Compound  Symmetry  System  measured  Theory  Remark  Theoretical band gap [eV]
hexagonal Ta2P3  P-6m2, No. 187  -  -  WC  -  0.00
hexagonal ordered Ba0.5Ca0.5  P63/mmc, No. 194  fixed BaSr cell  -  r2SCAN+SOC  -  0.00
tetragonal Nb2VBi  P4/mmm, No. 123  -  -  HSEsol+SOC  -  0.00
InGaTe3  Cmc21  +3% uniaxial strain along [100]  -  Hartree-Fock  -  5.99
monoclinic H2HgF4  C2/m, No. 12  at 6 GPa  -  DFT (LDA)  -  2.17
monoclinic ordered AlSiAs0.5P0.5  Cm, No. 8  -  -  DFT-PBEsol  -  0.93
monoclinic CaSe3  Pc, No. 7  fixed BaSe3 cell  -  r2SCANh+SOC  doubtful: it relaxed to a cell whose proportions differ from the given one's by over 8%  1.59
tetragonal ordered CdS0.2Te0.8  I-4, No. 82  sheared by +3.38% between the [001] and [110] axes  -  TASK  -  1.87
In5AlSb6  Pmm2  -  -  DFT-PBEsol  -  0.00
tetragonal barium indate (Ba2In2O5)  I-42m, No. 121  -  Ba2In2O5 (Ima2): optical gap = 2.94 eV (at an unstated temperature, by diffuse reflectance spectroscopy, on a polycrystal)  evGW0@r2SCAN  -  3.05
rhombohedral RbMg2BO3Br2  R32, No. 155  -  -  hybrid DFT (HSE06)  -  5.73
trigonal Hf2CN4  P-3m1, No. 164  -  -  DD-RSH-CAM  -  3.90
Co3Ni  P-6m2  -  -  PBEsol+SOC  -  0.00
trigonal Sr3Ti2SnO9  P-3m1, No. 164  -1.2% [11-20] uniaxial strain  -  DD-RSH-CAM  -  5.52
orthorhombic ordered Ba0.5Sr0.5O2  Cmmm, No. 65  -1% isotropic strain within the (100) plane  -  RS-DDH  -  5.42
BaSrTe2  P4/mmm  +2% uniaxial strain along [001], other dimensions held  -  WC  -  1.94
rhombohedral ordered Mg0.5Cd0.5S  R3m, No. 160  under biaxial strain of +1.5% in the (0001) plane, other dimensions fixed  -  DFT-PBEsol  -  1.74
trigonal Ca2MgTe3  P-3m1, No. 164  -  -  PBE0-1/3  -  3.58
cubic Lu3InN  Pm-3m, No. 221  fixed Sc3InN cell  -  hybrid DFT (HSE06)  -  0.00
cubic ordered Mg0.25Cd0.75S  P-43m, No. 215  -  -  hybrid DFT (HSE06)  -  2.68
tetragonal BaWS4  I41/a, No. 88  -  -  hybrid DFT (HSE06)  -  2.35
CaH4Se2Br2  C2/m  -  -  vdW-DF-cx  -  2.77
rhombohedral TlLaTe2  R3m, No. 160  fixed KLaTe2 cell  -  hybrid DFT (HSE06)  -  1.62
cubic InCuSb  F-43m, No. 216  -  -  hybrid DFT (HSE06)  -  0.00
trigonal Mg2CdZn3O6  P3m1, No. 156  -0.8% isotropic strain within the (10-10) plane  -  DD-r2SCANH  -  4.06
triclinic RbTl3Si2Se6  P1, No. 1  -  -  hybrid DFT (HSE06)  -  2.50
Na2TiCrS4  P2/m  on the lattice of Na2TiCrSe4  -  DFT-PBEsol  -  0.00
cubic Pd2CuAs  Fm-3m, No. 225  -  -  SCAN  -  0.00
monoclinic CuAgGa2Br8  C2, No. 5  at 1.5 GPa  -  hybrid DFT (HSE06)  -  3.46
CaMgAu2Al  F222  -  -  DFT (r2SCAN)  -  0.00
monoclinic Ta4CP  C2/m, No. 12  -  -  HISS  -  0.00
tetragonal MgCuAgHfTe4  I-4, No. 82  -  -  GW (G0W0@r2SCAN)  -  1.84